Simulation summary

WC run on tetragonal Co6ZrHfB [P4mm, No. 99], -3.6% biaxial strain in the (100) plane finished: calculated E_gap = 0.00 eV
PW91 run on Ge2SSe [R-3m] finished: calculated E_gap = 0.00 eV; vs lab value: Ge2SSe (alloy, Pnma): band gap = 1.38 eV (polarised absorption and photoreflectance)
PBE0 run on tetragonal MgBe3O4 [I-42m, No. 121], -1.5% biaxial strain in the (100) plane, other dimensions held finished: calculated E_gap = 8.70 eV
DFT-PBE run on tetragonal PdPtFeMn [P4mm, No. 99], on the lattice of MnFePtNi finished: mean nearest-neighbor separation = 2.584 Å, mean distance between the palladium site and the 14 closest atoms = 2.768 Å
optB88-vdW run on hexagonal PtNa2 [P63/mmc, No. 194] finished: atomic volume = 21.3 Å³/atom
MACE-MPA-0 (machine-learned potential) run on orthorhombic GaFe2O4 [Imma, No. 74], +2.4% biaxial strain in the (001) plane finished: atomic volume = 11.5 Å³/atom
DFT (LDA) run on ScAl2N3 [Immm] finished: calculated E_gap = 1.20 eV
DFT (LDA) run on hexagonal In6Ag4K [P-6m2, No. 187] finished: atomic volume = 22.3 Å³/atom
mBJ run on Si2GeO6 [C222] finished: average electron effective mass = 0.63 m_e
DFT-PBEsol run on monoclinic In3PAsSb [Cm, No. 8], -1.5% uniaxial strain along [100] finished: atomic volume = 28.8 Å³/atom
PBE+D3(BJ) run on trigonal WTaS3Se [P3m1, No. 156], +1% biaxial strain in the (0001) plane finished: (0001) out-of-plane strain = -0.279 %
DFT-PBE run on tetragonal FeMn2CSn [P4/mmm, No. 123], at 4 GPa finished: mean density of states in a window of roughly ±0.2 eV centred on EF = 0.902 states/eV per atom, spin polarisation of the electronic states near the Fermi level = -20.91 %, largest local magnetic moment (spin contribution) = 1.261 Bohr magnetons
MACE-MPA-0 (machine-learned potential) run on Pb3SnTi2O9 [P4mm] (remark: without LO-TO splitting) finished: ω_max(Γ) = 878 cm-1
DFT-PBE run on tetragonal GeO2, +1% biaxial strain in the (001) plane (remark: doubtful) finished: low-frequency dielectric constant = 16.5; vs lab value: unstrained GeO2 (P42/mnm): static permittivity = 14.5 (single crystal, in the basal plane, infrared reflectance)
DFT-PBE run on monoclinic WHfO4 [P21/c, No. 14] finished: atomic volume = 12.1 Å³/atom
PET-OMAD-S (machine-learned potential) run on Y2ScInN4 [Cm] (remark: without LO-TO splitting) finished: ω_max(Γ) = 585 cm-1
DFT-PBE run on NbSe2, 2D slab, on the lattice of NbS2 finished: mean nearest-neighbor separation = 2.589 Å, vertical height h between the lowest and highest atoms = 3.449 Å, mean distance between the selenium site and the 3 closest atoms = 2.589 Å
EAM (force field) run on orthorhombic PtCoFe2 [Cmcm, No. 63], +1.5% shear strain between [010] and [100] finished: strain energy Es = 1.048 meV atom⁻¹, shear stress = 1.933 GPa
PBE+D3(BJ) run on BiSbSe3 [Cm] finished: unit-cell edge length a = 14.61 Å, lattice constant b = 4.002 Å, cell parameter along the c axis = 9.174 Å, theoretical density = 7.045 g/cm³, mean nearest-neighbor separation = 2.721 Å, β angle of the conventional unit cell = 93.84 deg
PET-OMat-S (machine-learned potential) run on hexagonal Ir6LaLuB4 [P6/mmm, No. 191], +1.5% uniaxial strain along [0001] finished: strain energy Es = 1.509 meV atom⁻¹, stress along the uniaxial loading direction (positive for tension) = 2.420 GPa
DFT-PBE run on trigonal Zn3CdSeTe3 [P3m1, No. 156] finished: calculated smallest valence-to-conduction band gap at the same k-point = 0.187 eV
DFT (LDA) run on Pb2SnTiS6 [Fm-3m] finished: calculated E_gap = 0.00 eV
PW91 run on rhombohedral MnAuC2O6 [R-3, No. 148], at 5 GPa finished: magnetization M = 0.40 Bohr magnetons per atom
DFT-r2SCAN run on trigonal Al2AsSb [P3m1, No. 156], -1% uniaxial strain along [0001] finished: hole effective mass (harmonic mean over directions) = 0.258 m_e
DFT-PBEsol run on cubic Ti2SrBaO6 [Fm-3m, No. 225], -3% uniaxial strain along [111] finished: unit-cell edge length a = 7.845 Å, theoretical density = 5.737 g/cm³, mean nearest-neighbor separation = 2.117 Å, smallest first-neighbour distance of strontium = 2.739 Å, d_max from Sr to its first coordination shell = 2.808 Å, average lateral strain = 0.728 %
DFT (LDA) run on Mg2SSe [P3m1] (remark: without LO-TO splitting) finished: ω_max(Γ) = 340 cm-1
DFT-PBE run on BiIn2GaO6 [R3] finished: atomic volume = 13.3 Å³/atom
DFT-r2SCAN run on monoclinic V4GeSn3 [Cm, No. 8] finished: theoretical density = 6.605 g/cm³, mean nearest-neighbor separation = 2.564 Å, unit-cell edge length a = 8.365 Å, lattice constant b = 5.557 Å, cell parameter along the c axis = 6.893 Å, β angle of the conventional unit cell = 96.99 deg
DFT (LDA) run on 1T-MoS2 finished: calculated E_gap = 0.00 eV
DFT-r2SCAN run on SnSeTe [P63mc] finished: mean density of states in a window of roughly ±0.2 eV centred on EF = 0.513 states/eV per atom
DFT-PBE run on orthorhombic PtCoRuSi6 [Imm2, No. 44] finished: formation energy = -0.41 eV atom⁻¹
MACE-MPA-0 (machine-learned potential) run on zinc-blende SiGe, +0.5% biaxial strain in the (001) plane finished: strain energy Es = 0.396 meV atom⁻¹, mean biaxial stress (tension positive) = 0.586 GPa